1. Ag5Pt in P-6m2, hexagonal: DFT-r2SCAN lattice parameter along the a axis 2.850 Å, cell length c 14.32 Å, theoretical density 12.10 g/cm^3, mean nearest-neighbour distance 2.850 Å
2. ZnNbSc2 in P4/mmm, tetragonal: DFT-r2SCAN lattice parameter along the a axis 3.127 Å, cell length c 7.984 Å, theoretical density 5.281 g/cm^3, mean nearest-neighbour distance 2.935 Å, shortest Sc nearest-neighbour distance 2.889 Å, maximum first-shell bond length around scandium 3.127 Å
3. CdPd2Ca2 in Immm, orthorhombic: DFT-r2SCAN lattice parameter along the a axis 4.471 Å, b-axis length 5.887 Å, cell length c 8.596 Å, theoretical density 5.951 g/cm^3, mean nearest-neighbour distance 2.841 Å; vs experimental value: a = 4.446, b = 5.902, c = 8.631 Å (Guinier powder X-ray diffraction, on the paper's own axes)
4. Ga2In2PSb3 in P3m1, trigonal, +1.6% uniaxial strain parallel to [0001]: DFT-r2SCAN lattice parameter along the a axis 4.347 Å, cell length c 14.70 Å, theoretical density 5.286 g/cm^3, mean nearest-neighbour distance 2.664 Å, shortest In nearest-neighbour distance 2.583 Å, maximum first-shell bond length around indium 2.831 Å
5. Sc4PAsBi2 in P2/m, at 1.5 GPa: DFT-r2SCAN lattice parameter along the a axis 6.849 Å, b-axis length 3.950 Å, cell length c 7.081 Å, theoretical density 6.443 g/cm^3, mean nearest-neighbour distance 2.763 Å, shortest Sc nearest-neighbour distance 2.689 Å
6. TiHfSi in P-62m, hexagonal: DFT-r2SCAN lattice parameter along the a axis 6.978 Å, cell length c 3.652 Å, theoretical density 8.231 g/cm^3, mean nearest-neighbour distance 2.646 Å, shortest interatomic distance involving Ti 2.521 Å
7. AgLiAsCl6 in C2, monoclinic: DFT-r2SCAN (remark: doubtful: two programs disagree under PBEsol) lattice parameter along the a axis 6.971 Å, b-axis length 11.48 Å, cell length c 6.546 Å
8. ordered Hf0.25Ti0.75N in I4/mmm, tetragonal: DFT-r2SCAN lattice parameter along the a axis 4.328 Å, cell length c 8.626 Å, theoretical density 7.772 g/cm^3, mean nearest-neighbour distance 2.147 Å